First-principles data

At the r2SCAN+SOC level, ScYGe2 (space group Amm2) shows a V/N of 21.0 Å^3/atom.
At the r2SCAN+D3(BJ) level, WMoS4 (space group P-6m2) (+1.5% biaxial strain in the (0001) plane) shows a calculated smallest valence-to-conduction band gap at the same k-point of 1.412 eV. In the lab, unstrained Mo0.5W0.5S2 (alloy, 2H, P63/mmc) shows a smallest direct gap of 1.94 eV (80 K, reflectance spectroscopy).